Simulation summary

When ZnS (F-43m) is measured, the shear modulus is 31.5 GPa (295 K, Voigt-Reuss-Hill average of measured elastic constants), the Young's modulus is 87.6 GPa, the C11 is 102 GPa (sphalerite, single crystal, 298 K), the C12 is 65 GPa (cubic, single crystal), the C44 is 46.13 GPa (cubic, single crystal, 298 K, constant E) and the Poisson's ratio is 0.32 (polycrystal, 293 K, multispectral grade). We ran PBE on sphalerite (ZnS) and found that its arithmetic mean of the Voigt and Reuss shear moduli is 33.26 GPa, its polycrystalline Young's modulus (Hill) is 86.16 GPa, its elastic modulus C11 is 97.37 GPa, its elastic modulus C12 is 56.46 GPa, its elastic modulus C44 is 46.08 GPa and its Poisson's ratio (Hill) is 0.295. When trigonal ZnSiN₂ in P3m1 is calculated with PET-OMAD-S (machine-learned potential), the arithmetic mean of the Voigt and Reuss shear moduli is 97.45 GPa, the polycrystalline Young's modulus (Hill) is 248.1 GPa, the elastic modulus C11 is 326.5 GPa, the elastic modulus C12 is 123.6 GPa, the elastic modulus C13 is 86.72 GPa and the elastic modulus C33 is 393.0 GPa. When Mg2Cd2ZnHgTe6 in C2 is calculated with PET-MAD-S 1.6 (machine-learned potential), the arithmetic mean of the Voigt and Reuss shear moduli is 14.59 GPa, the polycrystalline Young's modulus (Hill) is 38.89 GPa, the max. Γ phonon freq. (computed cell) is 268.6 cm^-1, the formation energy referenced to the Imm2 phases of MgCdHgTe₃ and MgCdZnTe₃ is -1.931 meV/atom, the Poisson's ratio (Hill) is 0.333 and the longitudinal sound speed in the polycrystalline material is 3.285 km s⁻¹. When cubic Ta₃Nb intermetallic in Fm3̄m is calculated with MACE-MPA-0 (machine-learned potential), the arithmetic mean of the Voigt and Reuss shear moduli is 29.08 GPa, the polycrystalline Young's modulus (Hill) is 82.91 GPa, the max. Γ phonon freq. (computed cell) is 171.0 cm^-1, the ΔH_mix from the Im3̄m end members Nb and Ta is -3.562 meV/atom, the Poisson's ratio (Hill) is 0.425 and the longitudinal sound speed in the polycrystalline material is 3.940 km s⁻¹.